First-principles data

Compound; Space group; experiment; Functional; Result
Hf2SnS6; C2/m, monoclinic; -; HSE06@PBE; theoretical energy gap 1.48 eV
beta-BaZn2As2; I4/mmm, tetragonal; a = 4.12, c = 13.578 Å (powder, XRD); GGA-PBEsol; "unit-cell parameter a 4.082 angstrom; unit-cell edge length c 13.33 angstrom; density 6.252 g/cm^3; mean nearest-neighbour (NN) spacing 2.723 angstrom; shortest interatomic distance d_min 2.554 angstrom"
CoNiAsP; Pmm2; -; GGA-PBEsol; atomic volume 12.8 Å3/atom
TaNiAl2; I-4m2; -; GGA-PBE; "unit-cell parameter a 3.808 angstrom; unit-cell edge length c 8.168 angstrom; density 8.234 g/cm^3; mean nearest-neighbour (NN) spacing 2.692 angstrom; shortest interatomic distance d_min 2.692 angstrom"